DFT (r2SCAN) gives Ag2Zn7Ga2 (C2/m) a R(450 nm) of 75 %, a R(550 nm) of 75 %, a R(633 nm) of 75 % and a R(650 nm) of 75 %.
r²SCAN shifted to the HSE06 gap + spin-orbit coupling predicts that Na2HfTe3 (C2/m) has a refractive index at 589 nm for light polarized nearly perpendicular to the ab plane of 3.03, a refractive index at 589 nm for light polarized at 3° to a of 3.94 and a refractive index nb at 589 nm of 3.97.
DFT (r2SCAN) predicts that Al3Ge2MnSc3 (No. 189) has a DOS(EF) of 0.48 per eV per atom.
DFT (r2SCAN) predicts that CeGa8Pd3 (No. 166) has a mean atomic volume of 16.9 Å³/atom. As measured, it has a volume of 17.00 Å³/atom (293 K, diffraction).
DFT (r2SCAN) gives BHfRhRu2 (No. 123) an absolute value of the nuclear quadrupole coupling constant of ruthenium of 69.6 MHz, a highest-frequency Ru NQR line of 18.4 MHz, an EFG Vzz (Rh) of -2.79 ×10²¹ V/m², an asymmetry parameter of the electric field gradient at Rh of 0.00, an EFG Vzz (B) of 0.13 ×10²¹ V/m² and an asymmetry parameter of the electric field gradient at B of 0.00.
r²SCAN+U gives MgCdPu2O8 (Cmmm) an energy above the convex hull of 80 meV/atom and a mass density of 7.95 g/cm3.
hybrid DFT (HSE06) predicts that Br4RbTl3 (No. 65) has a computed energy band gap of 3.09 eV.
r²SCAN+U shifted to the HSE06 gap gives F4TlV (No. 11) a direct absorption edge (α = 1 μm⁻¹) of 3.56 eV, a computed optical absorption onset relative to Eg of 0.03 eV, a direct absorption edge (α = 10 μm⁻¹) of 6.33 eV, a linear absorption coefficient (direct transitions, 589 nm) of 0.00 per μm and an ideal solar cell efficiency η (thickness L = 0.5 μm, direct absorption) of 0.3 %.